[PET-MAD-S 1.6 (machine-learned potential)] TiMoS5 (Pmn21, orthorhombic) (remark: doubtful: it relaxed to a cell whose proportions differ from the given one's by over 8%): ΔEf = -0.68 eV atom⁻¹
[HSE06@PBE] 4H-zinc monosulfide (P63mc, hexagonal), (0001) plane strained biaxially by +3%, remaining dimensions unchanged: calculated band gap = 3.00 eV [measured: unstrained ZnS (4H, P63mc): band gap 3.85 eV]
[vdW-DF-cx] Pd3Hg (Pm-3m): average volume per atom = 15.7 A^3/atom
[PBE] NaLuTi2O6 (Amm2, orthorhombic), under an applied pressure of 7.5 GPa: longest Na–neighbour distance in the first coordination sphere = 2.691 angstrom, (V − V0)/V0 = -5.414 %
[PBE] Mo7CrN8 (Cm): lattice parameter a = 9.917 angstrom, b lattice parameter = 5.716 angstrom, unit-cell edge length c = 5.598 angstrom, theoretical density = 8.747 g/cm3, mean nearest-neighbour (NN) spacing = 2.119 angstrom, lattice angle β of the conventional cell = 90.07 deg
[PBE] WMoO6 (Amm2, orthorhombic), -1.5% strain applied along the [010] axis: calculated minimum direct energy gap = 1.438 eV
[LAK] BaSrPt10 (P6/mmm, hexagonal): average volume per atom = 20.0 A^3/atom
[PBEsol] VNbO4 (Cm, monoclinic): net spin moment = 0.29 μB/atom
[PBEsol] CuFeSeTe (R3m, rhombohedral): average volume per atom = 17.5 A^3/atom
[MACE-MPA-0 (machine-learned potential)] delafossite LaCuO2 (R-3m, rhombohedral): average volume per atom = 18.4 A^3/atom [measured: volume 18.10 Å³/atom (diffraction)]
[PBEsol] SrZrO3 (strontium zirconium trioxide) (R3m, rhombohedral): average volume per atom = 14.4 A^3/atom [measured: SrZrO3 (Pnma): volume 13.79 Å³/atom (diffraction)]
[SevenNet-l3i5 (machine-learned potential)] Co2Cu (P4/mmm) (remark: doubtful: the cell is unstable against strain in DFT): elastic stiffness coefficient c11 = 203.1 GPa, elastic stiffness coefficient c12 = 23.90 GPa, elastic stiffness coefficient c13 = 132.4 GPa, elastic stiffness coefficient c33 = 220.6 GPa, elastic stiffness coefficient c44 = 88.03 GPa